Calculated properties

Crystal & Space group & System & measured & Method & Result \\
\hline
TlSc3B & Pm-3m, no. 221 & compare: mixture & volume 18.47 Å³/atom (diffraction) & DFT-PBEsol & PBEsol equilibrium volume 19.88 Å3/atom; formation energy calculated with the PBEsol functional -0.391 eV atom⁻¹ \\
Heusler InTiCu2 & - & - & volume 15.05 Å³/atom (diffraction) & DFT-PBE & volume per atom 15.3 Å3/atom \\
Ca4OCl6 & R3m, no. 160 & - & - & DFT-PBE & magnetization M 0.00 μB/atom \\
VMgN2 & P6_3/mmc, no. 194 & - & - & a learned potential, on a structure that the potential relaxed and DFT didn't & volume of the MLFF-optimized structure without DFT optimization 9.04 Å3/atom; E_f (MLIP energy and geometry, not DFT-relaxed) -0.986 eV atom⁻¹; ΔE_MLIP vs. competing phases (MLIP-relaxed, not DFT-relaxed) 44 meV/atom \\
tetragonal BiLaOS2 & - & - & - & vdW-DF-cx & volume per atom 22.4 Å3/atom \\
Rb2CrVCl6 & I4/m & - & - & r²SCAN+U+rVV10 & magnetization M 0.00 μB/atom \\
AlSiCN & P3m1, no. 156 & - & - & r²SCANh & volume per atom 10.6 Å3/atom \\
MnNi2O6 & P-31m, no. 162 & - & - & DFT-HSE06 & calculated electronic band gap 2.38 eV \\
Nb3NaO6 & Immm, no. 71 & - & - & PBEsol, at 300 K with vibrations & finite-temperature volume V at 300 K (DFT-PBEsol, vibrations included) 11.92 Å3/atom \\
MnBiBa2O6 & Fm-3m, no. 225 & - & - & DFT-r2SCAN & volume per atom 14.0 Å3/atom \\
Bi2MnMg & P-3m1, no. 164 & - & - & DFT-r2SCAN & calculated electronic band gap 0.00 eV \\
Th4AsP2 & I-42d, no. 122 & - & - & DFT-r2SCAN & volume per atom 25.1 Å3/atom \\